Task: estimate the r²SCAN result for palladium(II) oxide (F-43m) (remark: doubtful: a missing or small moment may come from starting with too little spin, or none).
Answer: energy relative to the P42/mmc structure 758.5 meV/atom

Q: What does LAK give for Cu3Pt2Co3 (P4mm) (sheared by +5.4% between the [001] and [110] axes)?
A: The density of states within about 0.2 eV of the Fermi level is 0.494 states/eV per atom, the spin polarisation near the Fermi level is -57.75 % and the largest spin moment on one atom is 2.126 μB.

Task: estimate the PBE result for VTiTa3C5 (I4mm) (uniaxially strained by +2.25% along [001]).
Answer: lattice constant a 3.107 Å, lattice constant c 22.46 Å, density 10.75 g/cm³, mean distance to the nearest neighbour 2.190 Å, shortest distance from V to its first shell of neighbours 2.197 Å and longest distance from V to its first shell of neighbours 2.213 Å

Task: estimate the GW (G0W0 from PBEsol) result for Pt2KS3 (R-3m).
Answer: calculated band gap 1.99 eV

Task: estimate the PBEsol result for HgPbSTe (R3m) (remark: doubtful: the gap is so narrow that the bands may be crossed or inverted).
Answer: calculated smallest direct gap 0.370 eV

Task: estimate the PBE result for La3Cs3Si2I4 (Cc) ((001)-plane biaxial strain: +1%).
Answer: lattice constant a 10.35 Å, lattice constant b 14.67 Å, lattice constant c 15.49 Å, density 4.093 g/cm³, mean distance to the nearest neighbour 3.255 Å and shortest distance from I to its first shell of neighbours 3.267 Å

In the lab, ZnO (phase not stated) shows a band gap of 3.2 eV (near room temperature).
Task: estimate the vdW-DF-C09 result for ZnO (P4/mmm) (remark: doubtful: it relaxed to a cell whose proportions differ from the given one's by over 8%).
Answer: calculated band gap 0.00 eV

Task: estimate the PBE result for Ag3V8Li (P4/mmm).
Answer: formation energy 0.38 eV/atom

Q: What does LDA give for Sn2CuAu (P-3m1) (uniaxially strained by -1.5% along [1-100]) (remark: doubtful: the k-mesh, or the interpolation on it, may be too coarse)?
A: The density of states within about 0.2 eV of the Fermi level is 0.344 states/eV per atom and the mean Fermi velocity is 10.94 10⁵ m/s.

Q: What does PBE give for Cd5Se2Te3 (R3m) (+2.25% shear strain between [1-100] and [11-20])?
A: The energy relative to the unstrained cell is 0.843 meV/atom and the shear stress is 0.355 GPa.

In experiments on unstrained CuAlS2 (I-42d), the band gap is 3.49 eV (300 K, optical).
Q: What does HSE06 give for copper aluminum disulfide (P63/mmc) (lattice parameters set to CuGaS2 values)?
A: The calculated smallest direct gap is 2.751 eV.

Task: estimate the PBE result for WHfC2 (R-3m) ((11-20)-plane biaxial strain: +2.4%).
Answer: density of states within about 0.2 eV of the Fermi level 0.289 states/eV per atom, mean Fermi velocity 5.867 10⁵ m/s, energy relative to the unstrained cell 24.61 meV/atom and mean in-plane stress, positive in tension 14.06 GPa

Q: What does PET-OMAD-S+D3(BJ) (machine-learned potential) give for In4SbAs2P (P-42m)?
A: The shear modulus (Hill average) is 24.22 GPa, the Young's modulus (Hill average) is 63.66 GPa, the elastic constant C11 is 77.59 GPa, the elastic constant C12 is 46.00 GPa, the elastic constant C13 is 47.07 GPa and the elastic constant C33 is 78.75 GPa.

Task: estimate the revPBE result for ZnKP (P63/mmc) ((0001)-plane biaxial strain: -1%).
Answer: lowest optical phonon at the zone centre (negative if imaginary) 49.41 cm⁻¹

Q: What does PBEsol give for WMoN2 (P63/mmc) (-0.8% biaxial strain in the (0001) plane)?
A: The lattice constant a is 2.809 Å, the lattice constant c is 11.48 Å, the density is 13.03 g/cm³, the mean distance to the nearest neighbour is 2.153 Å, the shortest distance from W to its first shell of neighbours is 2.191 Å and the longest distance from W to its first shell of neighbours is 2.191 Å.

Task: estimate the PBEsol result for Ni3Ru5 (Pmm2) (-3.6% biaxial strain parallel to (001), zero out-of-plane strain).
Answer: mean distance to the nearest neighbour 2.479 Å, shortest distance from Ni to its first shell of neighbours 2.471 Å and longest distance from Ni to its first shell of neighbours 2.636 Å

Q: What does HSE06@PBE give for K2ClBr (R-3m) ((0001)-plane biaxial strain: +0.75%)?
A: The calculated smallest direct gap is 5.817 eV.

Q: What does r²SCAN give for ZrWO2 (P-6)?
A: The calculated band gap is 0.00 eV.

Task: estimate the PBE result for Co4V4Ge7 (I4/mmm).
Answer: magnetic moment 0.00 μB/atom

Task: estimate the AM05 result for Zr2SnBaO6 (Pmm2).
Answer: calculated band gap 2.74 eV

Task: estimate the MACE-MPA-0 (machine-learned potential) result for NiCo4Fe5 (P4/mmm).
Answer: bulk modulus 198 GPa

Task: estimate the PET-OMat-S (machine-learned potential) result for Co2Cu2AsSb (P4mm).
Answer: shear modulus (Hill average) 37.99 GPa, Young's modulus (Hill average) 102.7 GPa, elastic constant C11 175.5 GPa, elastic constant C12 69.37 GPa, elastic constant C13 83.73 GPa and elastic constant C33 227.6 GPa

As measured, GaAs (cubic, F-43m) has a band gap of 1.42 eV (direct).
Task: estimate the mBJ result for wurtzite gallium arsenide.
Answer: calculated smallest direct gap 1.448 eV

Task: estimate the PBE result for Ru2TaTi (Fm-3m) (under an applied pressure of 6 GPa) (remark: doubtful).
Answer: density of states within about 0.2 eV of the Fermi level 0.829 states/eV per atom

Task: estimate the PET-OMAD-S+D3(BJ) (machine-learned potential) result for Zr3HfO8 (Pmm2) (uniaxially strained by +1.2% along [001]).
Answer: energy relative to the unstrained cell 1.552 meV/atom and uniaxial stress, positive in tension 3.623 GPa

Task: estimate the PBEsol result for Pt4MoNbSi6 (Pm) (uniaxially strained by -1% along [010]).
Answer: calculated band gap 0.00 eV

Task: estimate the LDA result for Mo3SnS8 (Imm2).
Answer: formation energy -0.89 eV/atom

In experiments on Cu2O (Pn-3m), the formation enthalpy is -40 kcal/mol.
Q: What does MACE-MPA-0 (machine-learned potential) give for cuprite (copper(I) oxide)?
A: The formation energy is -0.49 eV/atom.

Task: estimate the LDA result for ZrAl4Nb3N8 (R3m) (at 10 GPa).
Answer: lattice constant a 2.882 Å, lattice constant c 60.77 Å, density 6.725 g/cm³, mean distance to the nearest neighbour 2.047 Å and mean distance from the Al site to its 6 nearest neighbours 1.999 Å

Task: estimate the PBE result for AgLiF2 (P4/mmm) (remark: doubtful).
Answer: hole mass (harmonic mean over directions) 1.217 m_e

Q: What does PBEsol give for GaBiO3 (R-3)?
A: The density is 7.534 g/cm³, the mean distance to the nearest neighbour is 2.007 Å, the lattice constant a is 5.182 Å, the lattice constant c is 18.58 Å and the mean distance from the Ga site to its 6 nearest neighbours is 1.985 Å.

Task: estimate the r²SCAN result for Chevrel-phase TlMo6S8.
Answer: density 5.871 g/cm³, mean distance to the nearest neighbour 2.446 Å, lattice constant a 9.312 Å, lattice constant c 11.71 Å and mean distance from the S site to its first shell of neighbours 2.479 Å